DFT results

formula & space group & case & functional & remark & result & measured \\
\hline
K$_2$TaNbO$_6$ & Imm2, orthorhombic & +2% equibiaxial strain in (010) & hybrid DFT (HSE06) & - & computed electronic band gap 3.75 eV & unstrained KTa0.5Nb0.5O3 (alloy): band gap 3.6 eV \\
Sr$_3$CuAg$_2$As$_3$ & R32, rhombohedral & -2% equibiaxial strain in (10-10) & DFT (r2SCAN) & - & minimum optical phonon frequency ω$_{min}$ at the Γ point (imaginary modes negative) 69.90 cm-1 & - \\
gadolinium indate & R-3c, rhombohedral & - & LDA+U & - & largest on-site spin moment 6.866 Bohr magnetons & - \\
Ba$_2$AlBiO$_6$ & Fm-3m, cubic & - & hybrid DFT (HSE06) & - & mean atomic volume 13.3 Å³/atom & - \\
Nb$_3$CrRu$_4$ & Im-3m, cubic & - & DFT-PBEsol & - & mean atomic volume 14.9 Å³/atom & - \\
Na3PS4 & Pmn21 & - & DFT-PBEsol & - & mean clamped-ion dielectric constant 3.398; isotropically averaged refractive index n(λ → ∞) 1.843 & - \\
Cd$_2$Zn$_2$SSe$_3$ & R3m, rhombohedral & - & MACE-MPA-0 (machine-learned potential) & - & mean atomic volume 25.9 Å³/atom & - \\
CrCo2 & P63/mmc & - & DFT (LDA) & without LO-TO splitting & highest Γ-point phonon frequency 354 cm-1 & - \\
Ag$_2$In$_2$GeO$_6$ & C2/m, monoclinic & - & DFT-PBEsol & - & Θ$_D$ (elastic) 298.0 K & - \\
KCdSbBr$_6$ & P312, trigonal & - & DFT (LDA) & - & CBM effective mass 0.72 m₀ & - \\
Pt$_2$Cu$_3$Ni$_3$ & Fmmm, orthorhombic & - & EAM (force field) & - & aggregate shear-wave velocity V$_S$ 2.148 km s⁻¹; Θ$_D$ (elastic) 317.5 K & - \\
Cs$_2$SeF$_2$Cl$_4$ & I4/mmm, tetragonal & - & DFT (LDA) & without LO-TO splitting & highest Γ-point phonon frequency 446 cm-1 & - \\
zinc-blende copper(II) oxide & - & [110] axis strained by +2.4%, remaining dimensions unchanged & DFT (r2SCAN) & - & near-Fermi-level density of states (DOS, window half-width ≈ 0.2 eV) 1.184 states/eV per atom; mean carrier speed at the Fermi energy 2.786 10⁵ m/s; E$_{strained}$ − E$_{unstrained}$ 3.931 meV/atom; uniaxial normal stress (compression negative) 4.675 GPa & - \\
AgZnGaSe3 & Cm & - & DFT-PBEsol & - & Voigt–Reuss–Hill shear modulus 21.73 GPa; Young's modulus E in the Hill approximation 58.30 GPa; Poisson's ratio (Hill) 0.342; longitudinal wave speed c$_L$ in a polycrystal 4.011 km s⁻¹; aggregate shear-wave velocity V$_S$ 1.968 km s⁻¹; Θ$_D$ (elastic) 229.1 K & - \\
Ba$_2$MnTeO$_6$ & Fm-3m, cubic & (001) in-plane biaxial strain of +1.5%, no out-of-plane cell relaxation & r2SCAN+rVV10 & not the ground state & largest on-site spin moment 4.385 Bohr magnetons & unstrained Ba2MnTeO6 (Fm-3m): ordered moment 4.34 μB (for Mn, 2.1 K, neutron powder diffraction) \\
Al$_5$PAs$_2$Sb$_2$ & Imm2, orthorhombic & - & TPSS & doubtful: it includes the strain energy of another functional's geometry & enthalpy of formation -0.33 eV atom⁻¹ & - \\